Simulation summary

According to rev-vdW-DF2, ordered In<sub>0.625</sub>Ga<sub>0.375</sub>Se (P3m1, #156) has a cell volume per atom of 28.1 Å3/atom.
At the PET-MAD-S 1.6 (machine-learned potential) level, Cs3RbK2Bi2 (P3m1) shows a cell volume per atom of 52.8 Å3/atom.
According to r²SCAN+D3(BJ), HfSnPtTe<sub>6</sub> (P3m1, #156) has a cell volume per atom of 29.4 Å3/atom.
According to PET-OMat-S+D3(BJ) (machine-learned potential), C<sub>3</sub>H<sub>12</sub>AlN (R3m, #160) (+2.4% (11-20) biaxial strain) has a cell volume per atom of 9.7 Å3/atom.
At the MS-PBEl level, Cs<sub>3</sub>TaSe<sub>4</sub> (I-42m, #121) shows a cell volume per atom of 53.9 Å3/atom.
At the DFT-HSE06 level, YCo<sub>2</sub>Al<sub>2</sub> (I4/mmm, #139) shows a cell volume per atom of 15.7 Å3/atom.
According to DFT-PBEsol, CoPd (R-3m, #166) (at a pressure of 12 GPa) has a cell volume per atom of 12.1 Å3/atom.
According to DFT-r2SCAN, ordered MnHgS<sub>0.5</sub>Te<sub>1.5</sub> (R3m, #160) (remark: not the ground state) has a cell volume per atom of 31.3 Å3/atom.
According to DFT-r2SCAN, YbPd<sub>5</sub>Al<sub>2</sub> (I4/mmm, #139) has a cell volume per atom of 15.3 Å3/atom.
At the DFT-PBEsol level, X2-Y2SiO5 (C2/c) (+0.5% biaxial strain in the (010) plane) shows a cell volume per atom of 13.3 Å3/atom. Experimentally, unstrained Y2SiO5 (C2/c) has a volume of 13.32 Å³/atom (diffraction).
According to DFT-r2SCAN, La<sub>4</sub>N<sub>2</sub>O<sub>3</sub> (C2/m, #12) (+0.8% (001) biaxial strain) has a cell volume per atom of 19.4 Å3/atom.
At the SOGGA level, Ti<sub>5</sub>Sn<sub>3</sub> (P6<sub>3</sub>/mcm, #193) shows a cell volume per atom of 18.4 Å3/atom. In the lab, it shows a volume of 19.13 Å³/atom (diffraction).
According to DFT-PBEsol, ordered Sr<sub>0.5</sub>Ca<sub>0.5</sub>Pd<sub>4</sub>Sn<sub>2</sub> (I422, #97) has a cell volume per atom of 19.5 Å3/atom.
At the DFT-PBEsol level, Ba<sub>3</sub>Al<sub>2</sub>GeSi (C2/c, #15) shows a cell volume per atom of 30.7 Å3/atom.
At the DFT-PBEsol level, C4H12I4N2 (P-1) (at 8 GPa) shows a cell volume per atom of 10.6 Å3/atom. In experiments on C4H12I4N2 (P-1) at ambient pressure, the volume is 14.31 Å³/atom (85 K, diffraction).
According to DFT-r2SCAN, UTi<sub>2</sub> (Fd-3m, #227) has a cell volume per atom of 18.5 Å3/atom.
According to PET-OMat-S (machine-learned potential), KIn<sub>2</sub>GaI<sub>4</sub> (P2/m, #10) has a cell volume per atom of 42.8 Å3/atom.
According to SevenNet-0 (machine-learned potential), Pb2MgZnS4 (Pmm2) has a cell volume per atom of 22.4 Å3/atom.
According to DFT-r2SCAN, ordered Hf<sub>0.75</sub>Zr<sub>0.25</sub>PdGe (Cm, #8) (-0.5% uniaxial deformation along [100]) has a cell volume per atom of 17.5 Å3/atom.
According to DFT-PBEsol, K<sub>2</sub>BaTa<sub>2</sub>O<sub>7</sub> (I4/mmm, #139) has a cell volume per atom of 14.6 Å3/atom.
At the DFT-HSE06 level, PtCoGeSi (P4mm, #99) (remark: doubtful: a missing or small moment may come from starting with too little spin, or none) shows a cell volume per atom of 13.4 Å3/atom.
At the DFT-r2SCAN level, ZnSb<sub>2</sub>O<sub>6</sub> (P-31m, #162) shows a cell volume per atom of 11.6 Å3/atom. As measured, ZnSb2O6 (P42/mnm) has a volume of 11.19 Å³/atom (diffraction).
At the r²SCAN+rVV10 level, La<sub>3</sub>Pd<sub>2</sub>Ge<sub>2</sub> (Immm, #71) shows a cell volume per atom of 25.1 Å3/atom.
At the DFT-r2SCAN level, Ag<sub>3</sub>PS<sub>4</sub> (Pmn2<sub>1</sub>, #31) (-3.6% uniaxial deformation along [010]) shows a cell volume per atom of 21.4 Å3/atom. Measurements on unstrained Ag3PS4 (Pmn21) find a volume of 21.32 Å³/atom (diffraction).
According to DFT-r2SCAN, BaAuPdGe2 (No. 119) has a cell volume per atom of 22.1 Å3/atom.
At the DFT-PBEsol level, rutile-type IrO<sub>2</sub> shows a cell volume per atom of 10.6 Å3/atom. In the lab, it shows a volume of 10.68 Å³/atom (diffraction).
At the r²SCAN+D3(BJ) level, Zr<sub>3</sub>S<sub>2</sub>Te<sub>4</sub> (P3m1, #156) shows a cell volume per atom of 28.1 Å3/atom.
At the DFT-PBEsol level, ordered ZnS<sub>0.625</sub>Se<sub>0.25</sub>Te<sub>0.125</sub> (P3m1, #156) (-1.5% (0001) biaxial strain) shows a cell volume per atom of 20.5 Å3/atom.
At the PET-MAD-S 1.6 (machine-learned potential) level, Mo<sub>2</sub>WRu<sub>4</sub>Co (C2/m, #12) (at a pressure of 5 GPa) shows a cell volume per atom of 13.7 Å3/atom.
At the DFT-r2SCAN level, CuCrO4 (Cmcm) (remark: doubtful: this method may have relaxed the cell to another structure than the given one) shows a cell volume per atom of 11.6 Å3/atom.
At the DFT-r2SCAN level, VCrB<sub>2</sub> (Cm, #8) shows a cell volume per atom of 8.6 Å3/atom.
At the SevenNet-0 (machine-learned potential) level, HfNiCuAl (P-3m1) shows a cell volume per atom of 14.8 Å3/atom.